Compound	Symmetry	Case	Functional	Remark	Result	expt.
Zr5Ge3	P63/mcm	-	MS1	-	DOS near E$_{F}$ (about ±0.4 eV) 0.497 states/eV per atom	-
V5Ge	P-62m	-	PBEsol	-	DOS near E$_{F}$ (about ±0.2 eV) 1.135 states/eV per atom	-
hexagonal BaLiSi	P6$_{3}$/mmc	-	r2SCAN	doubtful: it relaxed to a cell whose proportions differ from the given one's by over 8%	DOS near E$_{F}$ (about ±0.2 eV) 1.435 states/eV per atom; Voigt–Reuss–Hill shear modulus 7.43 GPa; VRH Young's modulus 20.48 GPa; stiffness matrix element C11 41.56 GPa; stiffness matrix element C12 26.49 GPa; stiffness matrix element C13 25.77 GPa	-
tetragonal Co$_{4}$Ga$_{3}$Sn	P4/mmm	-0.75% uniaxial strain along [100]	MS0	-	DOS near E$_{F}$ (about ±0.2 eV) 0.396 states/eV per atom	-
tetragonal Zr$_{5}$Ni$_{4}$Al	P4/m	+1.6% uniaxial strain along [110]	EAM (force field)	-	volume 17.0 Å3/atom	-
tetragonal Mn$_{2}$CoGe	P4/mmm	-3% biaxial strain in the (001) plane	PBEsol	doubtful	MCA energy (positive for easy-axis anisotropy) 0.025 meV atom⁻¹	-
tetragonal TiCo$_{4}$Al$_{3}$	P4/mmm	+1.2% biaxial strain in the (110) plane	PBEsol	-	volume 11.8 Å3/atom	-
tetragonal ZrFeCoSi	P4$_{2}$22	-	PBEsol+DMFT	-	largest screened d-shell local moment in the paramagnetic phase 0.306 μ_B; maximum short-time (τ = 0) d-shell moment 1.706 μ_B; quasiparticle mass enhancement 1.388	-
tetragonal Ni$_{5}$PtAl$_{2}$	I4/mmm	-	r2SCAN	-	DOS near E$_{F}$ (about ±0.2 eV) 0.517 states/eV per atom; near-E$_{F}$ spin polarization -60.43 %; highest spin moment of any atom 0.444 μ_B	-
tetragonal SrPt$_{3}$B	P4mm	-	WC	doubtful: it includes the strain energy of another functional's geometry	ΔE$_{f}$ -0.66 eV/atom	-
Co7Al	Fm-3m	+2.25% biaxial strain in the (001) plane	MEAM (force field)	-	volume 12.1 Å3/atom	-
C₅H₅ClIAs	P2₁/m, no. 11	under 1 GPa	r2SCAN+D3(BJ)	without LO-TO splitting	top zone-centre optical mode 3195 1/cm	-
rhombohedral RuInF$_{6}$	R-3m	-	PBEsol	not the ground state	Voigt–Reuss–Hill shear modulus 5.38 GPa; VRH Young's modulus 14.27 GPa; stiffness matrix element C11 22.33 GPa; stiffness matrix element C12 14.65 GPa; stiffness matrix element C13 5.29 GPa; stiffness matrix element C33 28.74 GPa	-
TiN	F-43m	-	PBEsol	-	volume 11.8 Å3/atom	TiN (Fm-3m): volume = 9.49 Å³/atom (diffraction)
Pd4CoCu3O8	R-3m	-	PBEsol	-	volume 10.7 Å3/atom	-
Ba2Cu2AsSbF2	P4mm	-	PBEsol	-	volume 20.9 Å3/atom	-
orthorhombic Mn$_{2}$B	Fddd	-	SCAN	-	calculated band gap 0.00 eV	Mn2B (phase not stated): band gap = 0 eV (a metal, no gap)
trigonal Ga$_{6}$NP$_{5}$	P3m1	-0.5% biaxial strain in the (0001) plane	GFN1-xTB (tight binding)	-	volume 20.9 Å3/atom	-
double perovskite Ba$_{2}$YSbO$_{6}$	Fm-3m	+6.75% shear strain between [110] and [001]	HSE06	-	electron band mass 0.40 m_0	-
Sc2MnS	Cmcm	-	r2SCAN	-	ΔE$_{f}$ -0.90 eV/atom	-
Sc2Si4O11	P-1	-	rev-vdW-DF2	-	calculated band gap 4.11 eV	-
tetragonal SrCaPt$_{4}$Sb$_{4}$	P4mm	+4.5% biaxial strain in the (001) plane, other dimensions held	PBEsol	-	calculated band gap 0.00 eV	-
tetragonal Li$_{4}$Sr$_{4}$Bi$_{3}$Sb	I4mm	-	HSE06	-	electron band mass 0.51 m_0	-
cubic SnSe	Pm-3m	-	MS2	-	volume 23.4 Å3/atom	SnSe (Fm-3m): volume = 27.27 Å³/atom (diffraction)